First-principles data

- rhombohedral AcHBrCl in R3m: r²SCAN with spin–orbit coupling spin-splitting energy ΔE (VB) 140 meV, energy separation of the spin-split conduction bands 0.00 meV
- MgCrIr4Ga2 in P4/mmm: r2SCAN meta-GGA bulk resistivity times mean free path along the axis where the product is largest 122 ×10⁻¹⁶ Ω m²
- monoclinic Ca3Y2TaN6 in C2/m: r2SCAN meta-GGA G 95.4 GPa, Young's modulus of elasticity 236 GPa, Poisson ratio (ν) 0.24, density 5.61 g/cc, bulk modulus 149 GPa, Ranganathan–Ostoja-Starzewski anisotropy index 0.06
- monoclinic C15H6F4INO in P2_1: r²SCAN+rVV10 calculated smallest direct gap including spin–orbit coupling (SOC) 3.02 eV
- tetragonal NbVW in P4/nmm: r2SCAN meta-GGA Nb 4d partial density of states at the Fermi level per eV per Nb atom 0.80, V 3d partial density of states at the Fermi level per eV per V atom 1.31, W 5d partial density of states at the Fermi level per eV per W atom 0.68
- monoclinic ScZr2Zn in Cm: r2SCAN meta-GGA 450 nm reflectance 56 %, 550 nm reflectance 57 %, 633 nm reflectance 56 %, 650 nm reflectance 57 %
- orthorhombic AuCrGeSe3 in Cmcm: r2SCAN meta-GGA average Bader charge of Au -0.05 e, average Bader charge of Cr 1.27 e, average Bader charge of Ge 0.77 e, average Bader charge of Se -0.66 e
- tetragonal Ti4IrPd in P4/mmm, 193Ir Mössbauer spectroscopy: r2SCAN meta-GGA Ir Mössbauer shift δ (w.r.t. Ir metal) 1.40 mm/s
- orthorhombic V2Ni5Ir in Pbam: r2SCAN meta-GGA electronic density of states N(EF) with SO coupling 0.88 per eV per atom, E_coh with spin-orbit coupling 5.06 eV atom⁻¹
- CeNiNpS4 in P21/m: r2SCAN meta-GGA average volume per atom 20.4 A^3/atom
- cubic BaRh4Bi12 in Im-3: r²SCAN+rVV10 450 nm reflectance 59 %, 550 nm reflectance 62 %, 633 nm reflectance 62 %, 650 nm reflectance 61 %
- orthorhombic Cr(OH)F in P2_12_12_1: r²SCAN+U shifted to the HSE06 gap direct-transition absorption onset at α = 1 × 10⁴ cm⁻¹ 3.83 eV, calculated offset of the absorption onset above the band gap 0.11 eV, direct-transition absorption onset at α = 10 × 10⁴ cm⁻¹ 3.92 eV, linear absorption coefficient (direct transitions, 589 nm) 0.00 per μm, limiting efficiency of a 0.5-micrometre-thick solar cell based on the direct absorption spectrum 0.2 %
- tetragonal LaNiRhGaSb in P4/nmm: r2SCAN meta-GGA optical dielectric constant (real part, 633 nm) 0.75, ε″(633 nm) 15
- monoclinic Hf3ZnN in C2/m: r2SCAN meta-GGA bare Drude plasma energy 2.06 eV, smallest eigenvalue of the unscreened plasma frequency tensor 1.68 eV, lowest volume plasmon energy Ep 16.26 eV, αs (opaque sample) 47 %, VLT (10 nm film) 22 %, hyperbolic window width 0.00 eV
- cubic BiRhTe in P2_13: r²SCAN with spin–orbit coupling spin-splitting energy ΔE (VB) 120 meV, energy separation of the spin-split conduction bands 18 meV
- monoclinic RbCN5O3 in P2_1/c: r2SCAN meta-GGA Rb-site Vzz 2.24 ×10²¹ V/m², (Vxx − Vyy)/Vzz at the Rb site 0.98, magnitude of the Rb quadrupole coupling constant 7.23 MHz, Rb NQR frequency ν_NQR (highest line) 4.16 MHz, C-site Vzz 1.43 ×10²¹ V/m², (Vxx − Vyy)/Vzz at the C site 0.34
- tetragonal BaMnNiAs2 in I-4m2: r2SCAN meta-GGA closest Mn–As contact distance 2.43 Å, closest Ni–As contact distance 2.43 Å, closest Ba–As contact distance 3.45 Å
- Ba2CaCo2O6 in R-3m: r²SCAN+U shifted to the HSE06 gap long-wavelength limit of the optical refractive index n∞ 1.94, high-frequency dielectric constant 3.78, n at 589 nm 2.01, long-wavelength Δn 0.226, optical anisotropy Δn (589 nm) 0.276, Abbe's number 20
- tetragonal Tl4SeCl2 in I-42d: r²SCAN+rVV10 Tl-site Vzz -14.0 ×10²¹ V/m², (Vxx − Vyy)/Vzz at the Tl site 0.24, Se-site Vzz -3.22 ×10²¹ V/m², (Vxx − Vyy)/Vzz at the Se site 0.00, Cl-site Vzz 1.20 ×10²¹ V/m², (Vxx − Vyy)/Vzz at the Cl site 0.67
- tetragonal TiAu in P4/mmm: r2SCAN meta-GGA maximum sphere-projected spin moment 0.80 μB [experimental value: TiAu (orthorhombic Pmma): ordered moment = 0.15 μB (for Ti, neutron diffraction)]
- Ca2YGa4 in Immm: r2SCAN meta-GGA NN Ga–Ga separation 2.41 Å, closest Ca–Ga contact distance 3.09 Å, closest Y–Ga contact distance 3.22 Å
- tetragonal BaMg9Rh2 in I4_1/amd: r2SCAN meta-GGA volume-normalised absorption cross-section of a small spherical particle in water over 400–700 nm 22 μm²/μm³, volume-normalised absorption cross-section of a small spherical particle in water over 700–1350 nm 4.6 μm²/μm³
- La2Ga3Si in Fmmm: r2SCAN meta-GGA plasma frequency 3.42 eV, RMS Fermi velocity 5.37 ×10⁵ m/s, resistivity–mean free path product (ρλ) 23.3 ×10⁻¹⁶ Ω m², smallest principal plasma frequency 3.03 eV, ħω_p (max) 3.61 eV, ρλ along the most favorable axis 21.0 ×10⁻¹⁶ Ω m²
- tetragonal Cs4AlSbCl12 in P4/mmm: r²SCAN+rVV10 average volume per atom 29.4 A^3/atom
- BaCa2Ge3O9 in P-1: r2SCAN meta-GGA distance to the convex hull 0.0 meV atom⁻¹, cohesive energy 5.43 eV atom⁻¹, density 4.48 g/cc
- monoclinic Na2MnRh2Se6 in C2/m: r2SCAN meta-GGA average atomic basin volume of sodium from Bader analysis 9.9 Å³, average atomic basin volume of manganese from Bader analysis 10.5 Å³, average atomic basin volume of rhodium from Bader analysis 15.5 Å³, average atomic basin volume of selenium from Bader analysis 30.0 Å³
- trigonal nickel hexafluorosilicate in P-31c: r²SCAN+U density-of-states mass of conduction electrons 41 m_0, effective DOS Nc (T = 300 K) 6.5e+21 per cm³, energy separation to the next conduction band of the same spin 0.00 eV, effective mass of holes 32 m_0, hole density-of-states effective mass 38 m_0, effective density of states in the valence band at room temperature 6e+21 per cm³
- triclinic C12H9CdN3O4 in P-1: HSE06 hybrid DFT calculated bandgap 4.23 eV
- hexagonal K5CuAs2 in P6_3/mmc: r²SCAN+rVV10 bandgap pressure coefficient αP 111 meV/GPa, calculated derivative of the band gap with respect to ln V -2.17 eV, calculated direct-gap volume deformation potential aV -2.63 eV, bulk modulus 19.6 GPa
- tetragonal Ti2MnPd9 in P4/mmm: r2SCAN meta-GGA electronic DOS at the Fermi energy 0.42 per eV per atom
- orthorhombic CsNaGeF6 in Pbcm: r2SCAN meta-GGA energy separation between the two highest valence bands 0.00 eV
- monoclinic KZnSnTe3 in P2_1/m: r²SCAN+rVV10 electronic DOS at the Fermi energy 0.30 per eV per atom